Calculated properties

We ran DFT (PBEsol) on Sr2LaWO6 [C2/m] (+1% biaxial strain in the (001) plane, other dimensions held) and found that its calculated E$_{g}$ is 0.0 eV.

When paraelectric LiNbO3 [R-3c] is calculated with DFT (PBEsol), the shear modulus (VRH average) is 95.01 GPa, the E$_{VRH}$ is 236.0 GPa, the elastic stiffness constant C$_{11}$ is 281.2 GPa, the elastic stiffness constant C$_{12}$ is 71.04 GPa and the elastic stiffness constant C$_{13}$ is 99.86 GPa. Experimentally, LiNbO3 (R3c) has a Young's modulus of 170 GPa. Experimentally, LiNbO3 (trigonal, R3c) has a shear modulus of 66.2 GPa (single crystal, 293 K, Hill average of single-crystal constants, adiabatic, resonance).

When TiRu4NiAl2 [R-3m] is calculated with r2SCAN+rVV10, the E$_{f}$ is -0.6 eV/atom.

We ran BEEF-vdW on MnCr [P4/nmm] and found that its DOS within ~0.2 eV of E$_{F}$ is 1.367 states/eV per atom and its mean magnitude of the group velocity on the Fermi surface is 2.390 10⁵ m/s.

We ran HSEsol on NiAs-type SnAu (under biaxial strain of -1% in the (0001) plane) and found that its calculated E$_{g}$ is 0.0 eV. Experiment gives unstrained SnAu (B8_1, P63/mmc) a band gap of 0 eV (a metal, no gap).

When Sc$_{3}$Sb$_{2}$Te [No. 194] (+1% strain applied along the [1-100] axis) is calculated with DFT (PBEsol), the DOS within ~0.4 eV of E$_{F}$ is 0.405 states/eV per atom, the energy relative to the unstrained structure is 0.556 meV/atom and the σ (uniaxial, tension positive) is 0.780 GPa.

When Pd$_{2}$Fe$_{5}$Mn [No. 47] is calculated with r2SCAN meta-GGA, the unit-cell edge length a is 4.135 Å, the b lattice parameter is 4.191 Å, the c lattice constant is 6.108 Å, the crystallographic density D$_{x}$ is 8.582 g/cm^3, the ⟨d$_{NN}$⟩ is 2.549 Å and the shortest bond length from Fe to its first coordination sphere is 2.517 Å.

When Na$_{2}$CN$_{2}$ [No. 12] (under biaxial strain of -1% in the (001) plane) is calculated with PET-OMat-S (machine-learned potential), the energy relative to the unstrained structure is 0.646 meV/atom and the mean in-plane normal stress in the tension-positive convention is -0.789 GPa.

When NaKCsSb [No. 164] is calculated with r2SCAN meta-GGA, the E$_{f}$ is -0.6 eV/atom.

We ran HSE06 hybrid DFT on Fe$_{2}$Ba$_{2}$O$_{5}$ [No. 123] (magnetic configuration: parallel) and found that its largest on-site spin moment is 3.857 Bohr magnetons. As measured, BaFeO2.5 (monoclinic vacancy-ordered perovskite, P21/c) has an ordered moment of 4.2 μB (for Fe, 300 K, neutron powder diffraction).

We ran DFT (PBEsol) on AlW$_{2}$TiC$_{2}$ [No. 194] ((0001) biaxial strain, ε$_{∥}$ = +3%, ε$_{⊥}$ = 0) and found that its DOS within ~0.4 eV of E$_{F}$ is 0.461 states/eV per atom, its energy relative to the unstrained structure is 37.71 meV/atom and its mean in-plane normal stress in the tension-positive convention is 15.63 GPa.

When Fe5Tl [P4/mmm] is calculated with DFT (PBEsol), the E$_{f}$ is 0.3 eV/atom.

When Ni$_{4}$Fe [No. 87] is calculated with HSE12, the magnetization M is 1.3 μB/atom. Experiment gives Fe0.2Ni0.8 (alloy, Fm-3m) a saturation moment per atom of 1.04 μB.

We ran HISS on CuNi$_{4}$Pt$_{3}$ [No. 139] and found that its DOS within ~0.2 eV of E$_{F}$ is 0.335 states/eV per atom, its spin polarization ratio near the Fermi energy is -28.24 % and its largest on-site spin moment is 0.963 Bohr magnetons.

We ran AM05 on NbPtIn [P-62m] (remark: doubtful: it includes the strain energy of another functional's geometry) and found that its E$_{f}$ is -0.3 eV/atom.

When ZnSnPb$_{2}$S$_{4}$ [No. 6] (external pressure of 8 GPa) is calculated with r2SCANh, the calculated E$_{g}$ is 1.1 eV.